Calculations on KInO2 in R3m with HSE06 yield a calculated band gap of 3.74 eV.
Calculations on CoNiCuSn₂ in #156 (ε_biax = +2% in the (11-20) plane) with PBEsol yield a density of states within about 0.2 eV of the Fermi level of 0.581 states/eV per atom, an energy relative to the unstrained cell of 8.243 meV/atom and a mean in-plane stress, positive in tension of 4.099 GPa.
With PBEsol, we obtain for LuAl₂N₃ in #44 a bulk modulus of 169 GPa.
With SG4, we obtain for GaAl₂As₃ in #71 a volume of 18.2 Å³ per atom.
With TPSS, we obtain for CdHgZn₄Te₆ in #156 a calculated smallest direct gap of 0.538 eV.
Calculations on ZnAg₃ in #47 with HSE06 yield a density of states within about 0.2 eV of the Fermi level of 0.213 states/eV per atom and a mean Fermi velocity of 13.11 10⁵ m/s.
Calculations on La₂Ti₂O₇ in #12 with HSE06 yield a volume of 16.5 Å³ per atom. When La2Ti2O7 (P21) is measured, the volume is 12.65 Å³/atom (diffraction).
Calculations on GeSiO4 in Cmmm (+2% biaxial strain in the (001) plane) with PBEsol yield an energy relative to the unstrained cell of 8.383 meV/atom and a mean in-plane stress, positive in tension of 7.814 GPa.
Calculations on CoPt2Ni in P2/m with HSE12 (remark: without LO-TO splitting) yield a highest zone-center phonon of 248 cm⁻¹.
Calculations on Sc₃Br₂ClI₆ in #8 with DD-r²SCANH yield a calculated band gap of 4.66 eV.
With r²SCAN+D3(BJ), we obtain for HfSnSSe₃ in #156 (at a pressure of 1 GPa) a volume of 24.1 Å³ per atom.
With rSCAN, we obtain for Pb3S2BrCl in Cm a volume of 32.4 Å³ per atom.
Calculations on PdIn₂ in #140 (+1.6% (100) biaxial strain, out-of-plane dimension fixed) with PBEsol yield an energy relative to the unstrained cell of 6.247 meV/atom and a mean in-plane stress, positive in tension of 2.951 GPa.
With HSE06, we obtain for MgPtCuPb in F-43m a density of states within about 0.2 eV of the Fermi level of 0.224 states/eV per atom, a mean Fermi velocity of 11.30 10⁵ m/s, a shear modulus (Hill average) of 13.50 GPa, a Young's modulus (Hill average) of 38.62 GPa, an elastic constant C11 of 94.82 GPa and an elastic constant C12 of 91.75 GPa.
With HSE06, we obtain for Gd₃RbNa₂S₆ in #12 (remark: without LO-TO splitting) a highest zone-center phonon of 276 cm⁻¹.
Calculations on rutile VO₂ (uniaxial strain ∥ [110]: +2%) with PBEsol yield a volume of 9.7 Å³ per atom. Experiment gives unstrained VO2 (P42/mnm) a volume of 9.77 Å³/atom (diffraction).